DFT results

compound & symmetry & system & method & remark & result & measured \\
\hline
Pb1 V3 & P6$_{3}$/mmc & ε$_{biax}$ = -1% in the (0001) plane & r2SCAN & - & average volume per atom 15.9 Å³/atom & unstrained Pb1 V3 (Pm-3n): volume 15.04 Å³/atom (diffraction) \\
cobalt chloride (CoCl$_{2}$) & - & 2D sheet & r2SCAN & - & minimum optical phonon frequency ω$_{min}$ at the Γ point (imaginary modes negative) 157.8 cm⁻¹ & - \\
vanadium sesquioxide (V$_{2}$O$_{3}$) & R$\bar{3}$m & - & PBE & - & average volume per atom 18.9 Å³/atom & V2O3 (R-3c): volume 9.86 Å³/atom (diffraction) \\
barium monogermanide (BaGe) & Cmcm & - & PBE & - & average volume per atom 33.8 Å³/atom & volume 32.45 Å³/atom (diffraction) \\
γ-tungsten trioxide & - & uniaxial strain ε = -1.6% along [100] & PBE & doubtful & hole conductivity effective mass (directional harmonic mean) 1.882 m0 & - \\
4H-zinc sulfide & P6$_{3}$mc & - & r2SCAN & - & calculated density 4.136 g cm⁻³; average nearest-neighbor distance 2.333 Å; lattice parameter a 3.808 Å; c 12.46 Å; d$_{min}$(Zn–any atom) 2.332 Å & a = 3.81, c = 12.46 Å (4H); ZnS (phase not stated): density 4.1 g/cm³ (Ag-activated, small amount) \\
Co3 Ge1 Ni1 Si3 & R3 & - & PET-OMat-S (machine-learned potential) & - & bulk modulus K 190 GPa & - \\
gray arsenic & R$\bar{3}$m & uniaxial strain ε = +2.4% along [1$\bar{1}$00] & r2SCAN+rVV10 & - & ΔE vs. the undeformed cell 3.057 meV/atom; uniaxial normal stress (compression negative) 1.785 GPa & - \\
zirconium silicate (ZrSiO$_{4}$) & Cmmm & - & MACE-MPA-0 (machine-learned potential) & - & average volume per atom 10.5 Å³/atom & ZrSiO4 (I41/amd): volume 10.95 Å³/atom (diffraction) \\
Co4 Ge1 Si3 & R3 & - & GFN1-xTB (tight binding) & - & average volume per atom 11.6 Å³/atom & - \\
AlB2P3 & R32 & - & PBE+D3 & - & density of states N(E) averaged over approximately E$_{F}$ ± 0.4 eV 0.313 states/eV per atom & - \\
N3 Ta1 Ti1 W1 & Pm & - & r2SCAN & - & shortest Ti–neighbor distance in the first coordination shell 2.157 Å; first-shell Ti bond distance (max.) 2.212 Å & - \\
CdHgZn2Te4 & I-4 & - & PBE+D3(BJ) & - & calculated energy gap 0.57 eV & - \\
TaNb4C5 & R-3m & +2.25% shear strain between [11-20] and [0001] & PBE & - & average nearest-neighbor distance 2.217 Å; shortest C–neighbor distance in the first coordination shell 2.213 Å; first-shell C bond distance (max.) 2.276 Å & - \\
Ge1 Si1 Ti2 & P4/mmm & - & r2SCAN & doubtful: it includes the strain energy of another functional's geometry & ΔH$_{f}$ -0.48 eV atom⁻¹ & - \\
Hf1 N4 Ti1 Zr2 & Pmm2 & ε$_{biax}$ = -1% in the (001) plane & PBEsol & - & density of states N(E) averaged over approximately E$_{F}$ ± 0.2 eV 0.261 states/eV per atom; ΔE vs. the undeformed cell 4.329 meV/atom; half-trace of the in-plane stress tensor (compression negative) -6.195 GPa & - \\
As3 Fe2 V1 & Pm & - & PBE & - & ΔH$_{f}$ -0.28 eV atom⁻¹ & - \\
NiAl5 & C2/m & +4.5% biaxial strain in the (001) plane & LDA & - & density of states N(E) averaged over approximately E$_{F}$ ± 0.2 eV 0.423 states/eV per atom & - \\
O6 Pb2 Sn1 Ti1 & P4/mmm & - & r2SCAN & - & calculated energy gap 2.20 eV & - \\
Sb2Te2S & R3m & - & PBE+D3(BJ) & - & calculated density 6.200 g cm⁻³; average nearest-neighbor distance 2.899 Å; lattice parameter a 4.145 Å; c 28.66 Å; mean radius of the first coordination shell around the antimony site 2.962 Å & - \\
Ba2 Fe1 O6 Zr1 & Fm$\bar{3}$m & - & PBE & doubtful & net magnetization 0.40 μB/atom & - \\
Ba2ZrTiO6 & P4/mmm & +1.6% uniaxial strain along [110] & PBEsol & - & ΔE vs. the undeformed cell 2.590 meV/atom; uniaxial normal stress (compression negative) 4.001 GPa & - \\
SnCdSeTe & P4/mmm & - & LDA & - & density of states N(E) averaged over approximately E$_{F}$ ± 0.2 eV 0.226 states/eV per atom; avg. Fermi velocity v$_{F}$ 7.106 10⁵ m/s; modulus of rigidity (Hill average) 27.93 GPa; Hill Young's modulus E$_{H}$ 72.54 GPa; elastic tensor component C$_{11}$ 102.7 GPa; elastic tensor component C$_{12}$ 55.91 GPa & - \\
γ-copper(I) chloride & - & - & MACE-MPA-0 (machine-learned potential) & - & ΔH$_{f}$ -0.48 eV atom⁻¹ & formation enthalpy -134.7 kJ/mol (zincblende, 298 K) \\